Simulation summary

Formula	Symmetry	experimental value	Theory	Remark	Result
RbRu2P2	I4/mmm	-	r2SCAN	-	atomic volume 21.5 A^3/atom
LiSb(BO3)2	P63/m	-	r2SCAN	-	total magnetic moment per atom 0.00 μB/atom
BaFeO3	R3m	-	r2SCAN	-	calculated direct band gap 0.85 eV
KTbTe4	P4/nbm	-	HSE06	4f levels left out	calculated E_gap 0.68 eV
TlAsF6	R-3m	-	r2SCAN	-	total magnetic moment per atom 0.00 μB/atom
Na3AuSe2	R-3c	-	r2SCAN	-	G-modulus 12.9 GPa; E 33 GPa
K5Sb4	C2/m	-	r2SCAN	-	mass per unit volume 3.16 g/cm³; energy above the convex hull of competing phases -9 meV/atom; cohesive energy per atom 2.19 eV/atom; density of states at the Fermi energy 0.20 per eV per atom
Cu2(PO4)F	Fddd	Cu2(PO4)F (C2/c): volume 10.70 Å³/atom (diffraction)	r²SCANh	-	atomic volume 11.1 A^3/atom
Mg4TlBi3	P4/mmm	-	HSE06	-	calculated E_gap 0.22 eV
PbAl2O4 (lead aluminate)	Amm2	PbAl2O4 (P21): density 5640 kg/m³, or 5.64 g/cm³	PBE	-	mass per unit volume 5.44 g/cm³; cohesive energy per atom 5.61 eV/atom
honeycomb-ordered Na3Ni2SbO6	-	-	r²SCAN+U	-	total magnetic moment per atom 0.00 μB/atom
Ba2ScVO6	Cmc21	-	r²SCAN+rVV10	-	total magnetic moment per atom 0.00 μB/atom
GdCu2NiO6	P-1	-	r2SCAN	the magnetic order is undecided	largest atomic magnetic moment 6.88 μB; μ_0M_s 0.00 T; magnetic energy difference ΔE = E_other − EFM (lowest-energy other order) -4 meV per magnetic atom
NiCO3	P6322	NiCO3 (R-3c): density 4.39 g/cm³ (anhydrous)	r²SCAN+U	-	mass per unit volume 4.26 g/cm³
Cs3CrTe3	P63/mcm	-	r2SCAN	the magnetic order is undecided	largest atomic magnetic moment 3.35 μB; μ_0M_s 0.11 T; magnetic energy difference ΔE = E_other − EFM (lowest-energy other order) 0.0 meV per magnetic atom
MnCrBr4	Fdd2	-	r²SCAN+U+rVV10	-	largest atomic magnetic moment 4.54 μB; μ_0M_s 0.29 T; magnetic energy difference ΔE = E_other − EFM (lowest-energy other order) -8.6 meV per magnetic atom